First-principles data

compound, space group, case, functional, remark, result, experiment
Ba3CaRu2O9, P-3m1, "neutral Ba vacancy defect (site 2 of 2), pure-element reservoirs, 30-atom supercell", r2SCAN, doubtful: it includes the strain energy of another functional's geometry, E_f 7.42 eV, -
Al2NP, P3m1, -, PBEsol, -, lattice parameter a 3.455 Å; lattice parameter c 5.780 Å, -
NaCl-type NaBr, -, "Se replacing Br, 1 in every 16 substituted", MACE-MPA-0 (machine-learned potential), -, ΔE_sub 2.43 eV, -
Ba3ZrSn2O9, P4/mmm, "K replacing Ba (site 1 of 2), 1 in every 6 substituted", PBE, doubtful, total spin moment per cell 0.408 μ_B; maximum spin magnetic moment on a single atom 0.029 μ_B, -
TaW2CN2 (010) surface, Amm2, 17.6 Å slab, r2SCAN+rVV10, doubtful: it includes the strain energy of another functional's geometry, surface energy σ 2.98 J/m2, -
HfZrTi2O8, Pm, -, PBE, -, volume per atom 18.8 Å³ per atom, -
In5AlP5As, P3m1, "Cd replacing Al, 1 in every 4 substituted", PBE, -, theoretical largest spacing between adjacent energy levels near the Fermi level 0.660 eV; theoretical electronic gap between occupied and empty levels 0.000 eV, -
GeSb2Se2Te2, R3m, -, MS2, -, theoretical minimum direct band gap 0.434 eV, -
Ge2SSe, P21/m, "two-dimensional (2D) nanosheet, 3-layer stack", HSE06@PBE, -, valence band maximum below the vacuum level 4.92 eV, "Ge2SSe (alloy, Pnma): ionisation energy 5.6 eV (XPS)"
TaSi3C4 (11-20) surface, P3m1, 6.3 Å slab, PBEsol, -, mean distance to the closest neighbouring atom 1.845 Å; film thickness measured between the outermost atomic centers 4.963 Å; shortest interatomic distance d_min 1.769 Å, -
WMoSSe3, P3m1, "neutral Mo vacancy defect, pure-element reservoirs, 24-atom supercell", vdW-DF, doubtful: it includes the strain energy of another functional's geometry, E_f 4.84 eV, -
BaNb3O6, R3m, -, r2SCAN, doubtful: this method may have relaxed the cell to another structure than the given one, lattice parameter a 12.25 Å; lattice parameter c 2.866 Å; volumetric mass density 6.847 g/cm³; mean distance to the closest neighbouring atom 2.129 Å; average distance from Ba to its 8 nearest neighbors 2.697 Å, "a = 11.433, c = 3.495 Å (diffraction)"
Pb2SSe (110) surface, P4/mmm, 6.0 Å slab, LDA, doubtful: it includes the strain energy of another functional's geometry, surface energy σ 0.25 J/m2, -
TeI, -, two-dimensional (2D) nanosheet, HSE03, -, theoretical largest spacing between adjacent energy levels near the Fermi level 1.428 eV; theoretical electronic gap between occupied and empty levels 1.428 eV, -
InGaP2, Pm, "C replacing P (site 4 of 6), 1 in every 12 substituted", PBEsol, -, "lattice parameter a 6.809 Å; cell length b 3.943 Å; lattice parameter c 9.741 Å; doped-site bond distance d_avg, averaged over the 4 nearest neighbours 2.109 Å; ΔV/V (per-atom volumes) -3.874 %", -
tetragonal BaTiO3, -, -, rigid-ion Morse (force field), doubtful, volume per atom 12.8 Å³ per atom, "volume 12.81 Å³/atom (298 K, diffraction)"